Measurements on HfN (Fm-3m) find a plasma energy of 8.09 eV (film, 295 K, Drude-Lorentz fit to published optical spectra).
Q: What does DFT (r2SCAN) give for rock salt HfN?
A: The N(E) within ~0.2 eV of E_F is 0.300 states/eV per atom, the Fermi velocity averaged over the Fermi surface is 11.06 10⁵ m/s, the Drude ħω_p (rms average over x, y and z) is 9.351 eV and the direction-averaged ρλ is 6.513 10⁻¹⁶ Ω m².